DFT results

When SnAu$_{3}$Ag [P2$_{1}$3, No. 198] is calculated with DFT-r2SCAN, the mean atomic volume is 19.4 Å^3/atom.

When PdCs$_{2}$As$_{2}$ [Cmcm, No. 63] is calculated with DFT-PBE, the mean atomic volume is 34.0 Å^3/atom.

When Fe2TiO4 [C2/c] is calculated with r²SCAN+U, the mean atomic volume is 11.2 Å^3/atom. Measurements on Fe2TiO4 (Fd-3m) find a volume of 11.14 Å³/atom (diffraction).

We ran r²SCAN+U on MnFrF$_{3}$ [P6$_{3}$/mmc, No. 194] and found that its mean atomic volume is 18.1 Å^3/atom.

We ran DFT-r2SCAN on ZnCa$_{2}$Li [Pmma, No. 51] and found that its mean atomic volume is 29.1 Å^3/atom.

When NiFe$_{3}$Sr$_{2}$As$_{4}$ [P$\bar{1}$, No. 2] is calculated with DFT-r2SCAN, the mean atomic volume is 19.5 Å^3/atom.

We ran DFT-r2SCAN on zinc-blende aluminum arsenide [F$\bar{4}$3m, No. 216] and found that its mean atomic volume is 22.9 Å^3/atom. Measurements on it find a volume of 22.67 Å³/atom (diffraction).

We ran DFT-r2SCAN on TlIrLi$_{2}$ [Fm$\bar{3}$m, No. 225] and found that its mean atomic volume is 14.4 Å^3/atom.

We ran r²SCAN+U on NbV4O5 [I4/m] and found that its mean atomic volume is 11.2 Å^3/atom.

When LiZnAs [P63mc] is calculated with r²SCAN+rVV10, the mean atomic volume is 16.4 Å^3/atom.

When high-pressure orthorhombic iron tetraphosphide is calculated with DFT-PBE, the mean atomic volume is 14.2 Å^3/atom. Experimentally, it has a volume of 14.13 Å³/atom (diffraction).

We ran r²SCAN+rVV10 on FeIn$_{2}$O$_{5}$H [P3m1, No. 156] and found that its mean atomic volume is 11.3 Å^3/atom.

When Ta$_{3}$La$_{2}$Rb$_{3}$O$_{12}$ [R$\bar{3}$m, No. 166] is calculated with DFT-r2SCAN, the mean atomic volume is 14.5 Å^3/atom.

We ran DFT-r2SCAN on Hf$_{2}$CrMn$_{2}$N$_{5}$ [C2/m, No. 12] and found that its mean atomic volume is 10.8 Å^3/atom.

We ran DFT-r2SCAN on ZnCaSrN$_{2}$ [I4mm, No. 107] and found that its mean atomic volume is 17.6 Å^3/atom.

When AlZnLiAs$_{2}$ [Fdd2, No. 43] is calculated with r²SCANh, the mean atomic volume is 19.4 Å^3/atom.

We ran HSEsol on HfBr2Cl [Amm2] and found that its mean atomic volume is 32.0 Å^3/atom.

We ran r²SCAN+rVV10 on AuCuSr$_{2}$As$_{2}$ [Pmmn, No. 59] and found that its mean atomic volume is 23.2 Å^3/atom.

We ran DFT-r2SCAN on BaAlBO4 [P63] and found that its mean atomic volume is 12.7 Å^3/atom.

When Sc$_{5}$SbS$_{5}$Cl$_{8}$ [Pm, No. 6] is calculated with r²SCAN+rVV10, the mean atomic volume is 27.8 Å^3/atom.

When GaAu [Pnma, No. 62] is calculated with DFT-r2SCAN, the mean atomic volume is 17.7 Å^3/atom. When it is measured, the volume is 17.14 Å³/atom (diffraction).

We ran DFT-r2SCAN on Fe3Pd [P63/mmc] and found that its mean atomic volume is 13.1 Å^3/atom. Measurements on Fe3Pd (Pm-3m) find a volume of 13.91 Å³/atom (diffraction).

When Zr$_{3}$Si$_{2}$ [P4/mbm, No. 127] is calculated with DFT-PBE, the mean atomic volume is 18.7 Å^3/atom.

When NbHf$_{2}$LaO$_{8}$ [P2, No. 3] (no spin) is calculated with DFT-r2SCAN, the mean atomic volume is 13.0 Å^3/atom.